Simulation summary

With r²SCAN, we obtain for Ti6GaPb (P-6m2) (+1% uniaxial strain along [11-20]) a volume of 17 Å³ per atom.
Calculations on InGa2As3 (P3m1) with r²SCAN (remark: without LO-TO splitting) yield a maximum zone-center phonon frequency (no LO-TO splitting) of 258 cm⁻¹.
With PBEsol, we obtain for TaNbNi2Al4 (Cm) a distance from nickel to the closest atom in its first coordination shell of 2.601 Å and a longest Ni bond length in the first coordination shell of 2.914 Å.
With LAK, we obtain for CdHgSSe (P3m1) (at 4 GPa) a volume of 27 Å³ per atom.
With LDA, we obtain for W5Co (Cmmm) a net magnetic moment μ of 0.2 μB/atom.
With RPBE, we obtain for a nanosheet of ordered SnS0.5Se1.5 a VBM depth below vacuum of 6.0 eV.
Calculations on ordered Sn0.25Ge0.375Si0.375 (Cm) with PBE yield a distance from germanium to the closest atom in its first coordination shell of 2.391 Å and a longest Ge bond length in the first coordination shell of 2.666 Å.
Calculations on Ti3HfCAs3 (R3m) with PBE yield a D_calc of 7.203 g cm⁻³, an average nearest-neighbour interatomic distance of 2.473 Å, an a of 3.490 Å, a unit cell dimension c of 36.64 Å and an average distance from the As site to its 6 nearest neighbors of 2.626 Å.
With PBE+U, we obtain for KCr3As5O19 (Cm) a ΔEf of -1.8 eV/atom.
Calculations on Ga3N2P (P3m1) (+2.4% biaxial strain in (0001), no Poisson relaxation) with PBEsol yield a mean density of states in a window of roughly ±0.4 eV centred on EF of 0.051 states/eV per atom, an energy difference ΔE with respect to the unstrained lattice of 13.19 meV per atom and an average in-plane stress (tensile positive) of 6.545 GPa.
With PBEsol, we obtain for hcp iridium (P63/mmc) ((11-20)-plane biaxial strain: +1.5%) a mean density of states in a window of roughly ±0.2 eV centred on EF of 1.254 states/eV per atom.
With PBEsol, we obtain for RuCuAl2 (P4/mmm) (remark: without LO-TO splitting) a maximum zone-center phonon frequency (no LO-TO splitting) of 360 cm⁻¹.
Calculations on GeNi2O4 (I-42m) with r²SCAN (remark: doubtful: it includes the strain energy of another functional's geometry) yield a ΔEf of -1.2 eV/atom.
With LDA, we obtain for CdMnS2 (Cm) a me* of 0.23 m_e.
With r²SCAN, we obtain for rock-salt magnesium telluride a volume of 26 Å³ per atom. In the lab, MgTe (P63mc) shows a volume of 32.42 Å³/atom (diffraction).
Calculations on ScBiO3 (R3c) with GW (G₀W₀@PBE) yield a computed band-gap energy of 4.1 eV.